copper iron selenide (CuFeSe₂) in P4̄2m was studied in DFT (LDA) (remark: in its own antiferromagnetic order), where its total magnetic moment per atom equals 0.00 μB per atom.

Ca2Fe2O5 in Pnma was studied in BEEF-vdW (remark: in its own antiferromagnetic order), where its total magnetic moment per atom equals 0.00 μB per atom.

Within revPBE+D3, KEuGeS₄ in P2₁ is found to have a total magnetic moment per atom of 0.87 μB per atom.

Within vdW-DF-cx, NiCr2O4 in Fd-3m is found to have a total magnetic moment per atom of 0.14 μB per atom. Experimentally, NiCr2O4 (Fd-3m) has a saturation moment per atom of 0.0471 μB (spinel).

Within DFT-PBEsol, B2 HfCo is found to have a total magnetic moment per atom of 0.14 μB per atom.

Within SCAN, Y₂C electride in R3̄m is found to have a total magnetic moment per atom of 0.11 μB per atom.

pyrophanite (MnTiO₃) in R3̄ was studied in B3LYP (remark: in its own antiferromagnetic order), where its total magnetic moment per atom equals 0.00 μB per atom.

Heusler Ni₂TiGa in Fm3̄m was studied in DFT (r2SCAN), where its total magnetic moment per atom equals 0.00 μB per atom.

Within r²SCAN+D3, cobalt sulfide (Co₃S₄) in Fd3̄m (remark: in its own antiferromagnetic order) is found to have a total magnetic moment per atom of 0.00 μB per atom.

Within DFT-PBEsol, Heusler Co₂TiAl is found to have a total magnetic moment per atom of 0.24 μB per atom. In experiments on Co2TiAl (Fm-3m), the saturation moment per atom is 0.1875 μB (5 K, SQUID magnetometry).

Within r²SCAN+D4, cobalt phosphide (CoP) in Pnma is found to have a total magnetic moment per atom of 0.14 μB per atom.

honeycomb Li₂IrO₃ was studied in PBE0 (remark: in its own antiferromagnetic order), where its total magnetic moment per atom equals 0.00 μB per atom.